DFT results

cubic V3Mn2O8 in P4332, #212 by r²SCAN+U => crystal density 4.28 g/cm³, formation energy with respect to competing phases 38 meV per atom
tetragonal BeCdTe2 in I-42d, #122 by DFT (r2SCAN) => magnetic moment 0.00 μB per atom
tetragonal Ga2Ni9W in P4/mmm, #123 by DFT (r2SCAN) => E_form -0.22 eV per atom
Sb2OTe2 in P4/nmm, (100) surface by r²SCAN+rVV10 => E_surf 0.13 J/m²
tetragonal Cd3Au2 in I4/mmm, #139, (112) face by DFT (r2SCAN) (remark: perhaps lowered by a distortion) => E_surf 0.64 J/m²
RhB in P63/mmc by DFT (r2SCAN) => magnetic moment 0.00 μB per atom
orthorhombic MnK2Br5 in Cmcm, #63 by a symmetry test for piezoelectricity => maximum piezoelectric energy-harvesting FOM (e31,f)²/(ε_0ε_r) 0.0 GPa, hydrostatic piezoelectric strain constant 0.0 pC/N, largest shear component of the piezoelectric tensor d_ij 0.0 pC/N, max. thickness-shear k² 0.0 %
beta-Ta in P42/mnm by DFT (r2SCAN) => volume 18.4 Å³/atom [lab value: Ta (P-421m): volume = 18.41 Å³/atom (diffraction)]